| Formula | Symmetry | Method | Remark | Maximum zone-center phonon frequency (no LO-TO splitting) [cm^-1] | expt. |
|---|---|---|---|---|---|
| tetragonal Ba2CuF6 | I4/mmm | r²SCAN | without LO-TO splitting | 550 | - |
| orthorhombic ordered TlTe0.5S1.5 | Pnma | r²SCAN+rVV10 | without LO-TO splitting | 346 | highest zone-centre phonon = 342 cm⁻¹ (far-infrared spectroscopy) |
| SrMnF6 | Fm-3m | r²SCAN+U | has imaginary modes; without LO-TO splitting | 645 | - |
| pyrite-type lead(IV) oxide | - | r²SCAN | without LO-TO splitting | 555 | PbO2 (P42/mnm): highest zone-centre phonon = 653 cm⁻¹ (Raman) |
| Ca2(SO3)2·H2O | Pbcn | r²SCAN | without LO-TO splitting | 3425 | - |
| tetragonal P2S6Th | P4_2/m | r²SCAN+rVV10 | without LO-TO splitting | 633 | - |
| monoclinic P2Rb3S8Sm | P2_1 | r²SCAN+rVV10 | without LO-TO splitting | 612 | - |
| trigonal GeSnTe3 | P-31m | r²SCAN+rVV10 | without LO-TO splitting | 276 | - |
| tetragonal F4MnSb | I4_1/amd | r²SCAN+U | without LO-TO splitting | 437 | - |
| orthorhombic BiMg2O6P | Pnma | r²SCAN | without LO-TO splitting | 1149 | - |
| gamma-Hf(H2PO4)(PO4)·2H2O | - | r²SCAN+rVV10 | without LO-TO splitting | 3617 | - |
| monoclinic arsenic(V) sulfide | C2/c | r²SCAN+rVV10 | without LO-TO splitting | 542 | - |